Crystal; Symmetry; System; Functional; Result; experiment
triclinic CMn2O6Pb; P1, No. 1; -; r2SCAN+rVV10; energy of formation -1.8 eV per atom; -
Rb2NaFeCl6; Fm-3m; -; r2SCAN+rVV10; calculated band gap 1.6 eV; -
rhombohedral IrMg2NiO6; R3, No. 146; -; DFT (r2SCAN); volume 10 Å³ per atom; -
triclinic Br3Cl6P; P1, No. 1; -; r2SCAN+D4; volume 32 Å³ per atom; -
tetragonal As2FeKMn; P42/mmc, No. 131; -; DFT (r2SCAN); energy of formation -0.5 eV per atom; -
orthorhombic CrLiO4P; Pnma, No. 62; -; r2SCAN+U; "density 3.43 g/cm³; energy above competing phases 45 meV/atom"; -
ReB2-type manganese diboride; -; spin-unpolarized; DFT (PBE); volume 8 Å³ per atom; MnB2 (P6/mmm): volume 7.93 Å³/atom (diffraction)
tetragonal calcium selenogallate; I-4, No. 82; -; rev-vdW-DF2; net moment 0.0 μB per atom; -
monoclinic ferric selenide; C2/m, No. 12; -; DFT (r2SCAN); "largest atomic moment 3.10 μB; magnetisation 0.00 T; lead of parallel spins over the best other order -458 meV per magnetic atom"; -
monoclinic HKO6Os2; Cc, No. 9; -; r2SCAN+rVV10; "largest atomic moment 0.98 μB; magnetisation 0.00 T; lead of parallel spins over the best other order -112 meV per magnetic atom"; -
Sn(SCN)2; P-1; -; r2SCAN+rVV10; "density 2.86 g/cm³; energy above competing phases 360 meV/atom; cohesive energy 4.82 eV/atom"; -
Y7Pt3; P63mc; -; DFT (r2SCAN); "largest atomic moment 0.21 μB; magnetisation 0.11 T; size of the spin polarisation at Fermi level 24 %"; -
trigonal LiO6OsW; P321, No. 150; -; DFT (r2SCAN); volume 10 Å³ per atom; -
ZrSiO4; I41/amd; -; DFT (PBE); "density 4.53 g/cm³; energy above competing phases -14 meV/atom; cohesive energy 6.99 eV/atom"; density 4.7 g/cm³ (zircon, mineral)
orthorhombic B4Si2Zr3; Immm, No. 71; -; DFT (PBE); energy of formation -0.7 eV per atom; -
hexagonal RhSnZr; P-62c, No. 190; -; DFT (r2SCAN); "density 9.12 g/cm³; energy above competing phases -110 meV/atom; cohesive energy 5.64 eV/atom; states at Fermi level 0.40 per eV per atom"; -